BaYZn4 (Immm) (on the lattice of CaYZn4) was studied in r²SCAN+SOC, where its average DOS within approximately ±0.2 eV of the Fermi level equals 0.760 states/eV per atom.
La$_2$PtCuZn$_4$ (Amm2, no. 38) was studied in r²SCAN+SOC, where its average DOS within approximately ±0.2 eV of the Fermi level equals 0.425 states/eV per atom.
Within r2SCAN, La$_2$PtAgZn$_4$ (Amm2, no. 38) is found to have a resistivity ρ at 300 K of 51.4 μΩ cm.
Within PBEsol, GaAl$_2$N$_3$ (Imm2, no. 44) (remark: without LO-TO splitting) is found to have a maximum zone-center phonon frequency (no LO-TO splitting) of 712 1/cm.
AlB4N5 (I-4) was studied in GFN1-xTB (tight binding), where its polycrystalline transverse sound velocity equals 8.022 km/s and its θ$_D$^el equals 1387 K.
Within SOGGA, lutetium niobate (LuNbO$_4$) (P2/c, no. 13) (remark: doubtful: it includes the strain energy of another functional's geometry) is found to have a formation energy of -3.17 eV atom⁻¹.
Within vdW-DF-cx, Na2La2SSe3 (P3m1) is found to have an average volume per atom of 28.1 Å^3/atom.
Within HSE06, TiPdGe (F-43m) (+1.5% biaxial strain in the (110) plane) is found to have a calculated band gap of 0.85 eV.
In2Ga2AlP5 (Imm2) was studied in HSE06, where its calculated smallest direct gap equals 2.266 eV and its hole effective mass (harmonic mean over directions) equals 0.258 m_e.
Within r2SCAN, PdIn3 (Cmcm) is found to have an average volume per atom of 24.1 Å^3/atom.
B3PAsSb (P3m1) (-0.75% biaxial strain in the (0001) plane) was studied in revTPSS, where its calculated band gap equals 0.32 eV.
In3GaSb4 (P-4m2) was studied in PBEsol, where its shear modulus (VRH average) equals 22.15 GPa, its VRH-averaged elastic modulus E equals 57.01 GPa, its c$_{11}$ equals 77.45 GPa, its c$_{12}$ equals 21.24 GPa, its c$_{13}$ equals 34.57 GPa and its c$_{33}$ equals 65.24 GPa.
wurtzite magnesium selenide (-1.2% biaxial strain in the (10-10) plane) was studied in GW (G0W0 from r²SCAN), where its calculated smallest direct gap equals 4.515 eV. In experiments on unstrained MgSe (zinc blende, F-43m), the band gap is 4.05 eV (300 K).
Mg2BeHgZn2Te3S3 (P1) was studied in DD-RSH-CAM, where its calculated band gap equals 2.48 eV.
Within HSEsol, cobalt monoboride (CoB) (Pnma, no. 62) (+3% biaxial strain in the (010) plane) is found to have an average volume per atom of 7.5 Å^3/atom. Measurements on unstrained CoB (Pnma) find a volume of 7.86 Å³/atom (diffraction).
CaYB$_4$ (P6/mmm, no. 191) was studied in BEEF-vdW, where its average volume per atom equals 12.2 Å^3/atom.
Within WC, ZnYAl$_4$ (Immm, no. 71) (remark: doubtful: it includes the strain energy of another functional's geometry) is found to have a formation energy of -0.22 eV atom⁻¹.
ordered NaAlSe$_{1.5}$S$_{0.5}$ (P1, no. 1) was studied in HSE06, where its Γ-point frequency of the computational cell's topmost phonon branch equals 472.0 1/cm and its energy of mixing ΔE$_{mix}$ (reference states: NaAlSe$_2$ and NaAlS$_2$, both in space group C2/c) equals 1.953 meV/atom.
stannite CZGS was studied in HSE06, where its average volume per atom equals 18.9 Å^3/atom.
Within PBEsol, MgCu$_2$GeTe$_4$ (I$\bar{4}$2m, no. 121) (+1.5% biaxial strain in the (001) plane) is found to have a wavenumber of the lowest-lying optical phonon at the Brillouin zone centre (negative if imaginary) of 42.99 1/cm.
Within r²SCAN+rVV10, hexagonal diplatinum silicide is found to have an average DOS within approximately ±0.2 eV of the Fermi level of 0.181 states/eV per atom.
Within HSE06, BSiSbN$_4$ (R3, no. 146) (remark: doubtful) is found to have a formation energy of -0.34 eV atom⁻¹.
GeSiCSn (R3m, no. 160) was studied in LDA, where its average volume per atom equals 17.7 Å^3/atom.
vanadium arsenide (VAs) (I4$_1$md, no. 109) was studied in r²SCAN+rVV10, where its average volume per atom equals 14.9 Å^3/atom.
Within r2SCAN, La2Sc2InN5 (R3m) is found to have an average volume per atom of 14.3 Å^3/atom.
Within MACE-MPA-0 (machine-learned potential), YCuZnAl$_2$ (I4mm, no. 107) is found to have a wavenumber of the lowest-lying optical phonon at the Brillouin zone centre (negative if imaginary) of 105.2 1/cm.
Within PBE0, BeCd2ZnTe4 (R3m) is found to have a calculated smallest direct gap of 2.538 eV.
Sc2Co3Ga (R-3m) (at 5 GPa) was studied in HSE06 (remark: without LO-TO splitting), where its maximum zone-center phonon frequency (no LO-TO splitting) equals 386 1/cm.
Within PBEsol, RbMgAgTe$_2$ (I$\bar{4}$m2, no. 119) (-1% uniaxial strain along [001]) is found to have an average volume per atom of 30.6 Å^3/atom.
Within mBEEF, Ba$_2$ZnF$_6$ (P$\bar{3}$m1, no. 164) is found to have a formation energy of -3.63 eV atom⁻¹.
Within PBEsol, V$_2$PdCu (P4/mmm, no. 123) is found to have a K$_0$ of 205 GPa.
Within PET-OMat-S (machine-learned potential), BaCu$_2$Al (P6$_3$/mmc, no. 194) is found to have a formation energy of -0.19 eV atom⁻¹.